{"formula": "Sc2GeSe", "sg": "P3m1", "xc": "DFT-PBEsol", "volume per atom [Å³/atom]": 20.2}
{"formula": "yttrium cobalt aluminum silicide Y3CoAl3Si2", "sg": "P-62m", "case": "applied [0001]–[1-100] shear of +4.5%", "xc": "DFT (LDA)", "D(E) averaged from about 0.2 eV below to about 0.2 eV above EF [states/eV per atom]": 0.293}
{"formula": "Fe-Co-Pt-Ni compound Fe6Co2PtNi", "sg": "P4mm", "xc": "MACE-MPA-0 (machine-learned potential)", "remark": "without LO-TO splitting", "maximum zone-center phonon frequency (no LO-TO splitting) [1/cm]": 257}
{"formula": "Ti2Mn2CSi2", "sg": "I4/mmm", "xc": "DFT-r2SCAN", "remark": "doubtful", "volume per atom [Å³/atom]": 12.8}
{"formula": "Mg-Cu compound MgCu8", "sg": "I4/mmm", "xc": "PET-OMAD-S (machine-learned potential)", "remark": "without LO-TO splitting", "maximum zone-center phonon frequency (no LO-TO splitting) [1/cm]": 315}
{"formula": "HgSrGeSe4", "sg": "Ama2", "case": "2 GPa", "xc": "HLE16", "calculated smallest valence-to-conduction band gap at the same k-point [eV]": 1.768, "experiment": "HgSrGeSe4 (Ama2) at ambient pressure: band gap 2.42 eV (powder)"}
{"formula": "IrBaGeO6", "sg": "P312", "xc": "vdW-DF-C09", "remark": "doubtful: it includes the strain energy of another functional's geometry", "ΔHf [eV per atom]": -1.71}
{"formula": "nickel sulfide Ni4S", "sg": "I-42m", "case": "same cell size and shape as Pd4S", "xc": "HISS", "calculated band gap [eV]": 0.00}
{"formula": "TaSnPtS6", "sg": "P3m1", "xc": "DFT (LDA)", "D(E) averaged from about 0.2 eV below to about 0.2 eV above EF [states/eV per atom]": 0.238}
{"formula": "tungsten arsenide W5As4", "sg": "I4/m", "xc": "DFT-PBEsol", "ΔHf [eV per atom]": -0.07}
{"formula": "Cu-Ni-Au-In compound CuNi2AuIn2", "sg": "Cmmm", "case": "same cell size and shape as PdNi2AuIn2", "xc": "DFT-PBEsol", "reflectance at 589 nm [%]": 58.77, "refractive index n (λ = 589 nm)": 2.265, "absorption index k at 589 nm": 3.363, "refractive index n (λ = 193 nm)": 1.031, "absorption index k at 193 nm": 1.797}
{"formula": "Li2ZnTi3O8", "sg": "P213", "xc": "rigid-ion Morse (force field)", "volume per atom [Å³/atom]": 10.6}
{"formula": "Fe2CoGe", "sg": "F-43m", "case": "+1% uniaxial strain along [001]", "xc": "PBEsol+DMFT", "largest local d moment surviving at long times in the paramagnet [μB]": 2.443, "largest instantaneous d-electron local moment [μB]": 2.672}
{"formula": "Ti-Ni-Al compound TiNi2Al", "sg": "P4/mmm", "xc": "BEEF-vdW", "remark": "without LO-TO splitting", "maximum zone-center phonon frequency (no LO-TO splitting) [1/cm]": 343}
{"formula": "chromium cadmium carbide Cr2CdC", "sg": "R3m", "case": "same cell size and shape as Cr2AlC", "xc": "DFT (LDA)", "calculated band gap [eV]": 0.00}
{"formula": "Zr-Co-Cu compound Zr8Co3Cu", "sg": "C222", "case": "biaxial ε∥ = +1%, (010) plane", "xc": "DFT-PBEsol", "calculated band gap [eV]": 0.00}
{"formula": "Mg3AlB8", "sg": "P6/mmm", "xc": "PET-MAD-S 1.6 (machine-learned potential)", "bulk elastic modulus [GPa]": 134}
{"formula": "C4H12I2CuN20", "sg": "P4nc", "xc": "r2SCAN+D3(BJ)", "theoretical density [g/cm³]": 2.300, "average distance from each atom to its closest neighbor [Å]": 1.246, "lattice parameter a [Å]": 9.680, "cell length c [Å]": 10.13, "average distance from the I site to its first coordination shell [Å]": 2.809}
{"formula": "PbGeSi4N8", "sg": "I-4", "case": "applied [100]–[001] shear of +4.5%", "xc": "DFT-PBEsol", "ΔE vs. the undeformed cell [meV/atom]": 9.689, "τ_shear [GPa]": 6.317}
{"formula": "AgSrTeBr", "sg": "P4/nmm", "xc": "r2SCAN0", "calculated smallest valence-to-conduction band gap at the same k-point [eV]": 2.901}
{"formula": "U-Al compound UAl2", "sg": "Fd-3m", "case": "uniaxial [001] strain of +1%", "xc": "HISS", "D(E) averaged from about 0.2 eV below to about 0.2 eV above EF [states/eV per atom]": 0.275, "electron spin polarization in an energy window around EF [%]": -34.25, "largest atomic spin magnetic moment [μB]": 2.514}
{"formula": "pyrite-type SiO2", "sg": "Pa-3", "xc": "DFT-HSE06", "calculated band gap [eV]": 6.65, "experiment": "SiO2 (amorphous, fused silica): band gap 8.7 eV"}
{"formula": "scandium niobium oxide ScNbO4", "sg": "Cmmm", "case": "uniaxial [100] strain of +0.8%", "xc": "evGW0@r2SCAN", "calculated band gap [eV]": 3.84, "experiment": "unstrained ScNbO4 (monoclinic wolframite-type, P2/c): band gap 4.8 eV (powder, UV-vis diffuse reflectance)"}
{"formula": "anticotunnite Li2O", "case": "12 GPa", "xc": "rigid-ion Morse (force field)", "volume per atom [Å³/atom]": 7.1, "experiment": "Li2O (Fm-3m) at ambient pressure: volume 8.19 Å³/atom (diffraction)"}
{"formula": "Ti-Pt-Cu compound TiPt3Cu2", "sg": "Cmmm", "xc": "BEEF-vdW", "calculated band gap [eV]": 0.00}
{"formula": "Pt-Ni compound Pt5Ni2", "sg": "I4/mmm", "case": "uniaxial [110] strain of +1%", "xc": "DFT-HSE06", "calculated band gap [eV]": 0.00}
{"formula": "Pt-In compound Pt3In", "sg": "I4/mmm", "case": "uniaxial [110] strain of +0.8%", "xc": "r2SCAN+D3(BJ)-ATM+SOC", "calculated band gap [eV]": 0.00, "experiment": "unstrained Pt3In (Cu3Au type, Pm-3m): band gap 0 eV (a metal, no gap)"}
{"formula": "Au3SO4F", "sg": "P-43m", "xc": "MGGAC", "D(E) averaged from about 0.2 eV below to about 0.2 eV above EF [states/eV per atom]": 0.296}
{"formula": "erbium molybdenum nitride ErMoN2", "sg": "R-3m", "xc": "DFT-r2SCAN", "remark": "not the ground state; doubtful: the cell isn't fully relaxed", "volume per atom [Å³/atom]": 11.6}
{"formula": "CuLiMgSiSTe3", "sg": "P1", "xc": "evGW@r2SCAN", "calculated smallest valence-to-conduction band gap at the same k-point [eV]": 2.370, "median optical transition energy [eV]": 6.006}
{"formula": "Fe-Co-Pt compound FeCo3Pt", "sg": "P21/m", "case": "biaxial ε∥ = +0.75%, (001) plane", "xc": "DFT-PBEsol", "volume per atom [Å³/atom]": 11.7}
{"formula": "palladium sulfide PdS5", "sg": "C2/m", "xc": "DFT-r2SCAN", "remark": "doubtful: it relaxed to a cell whose proportions differ from the given one's by over 8%", "directional harmonic mean hole mass ⟨1/mh*⟩⁻¹ [m0]": 0.275, "Voigt–Reuss–Hill shear modulus [GPa]": 15.50, "modulus of elasticity (Hill average) [GPa]": 38.99, "isotropic Poisson ratio (VRH)": 0.258, "polycrystalline longitudinal elastic wave velocity vl [km/s]": 3.671}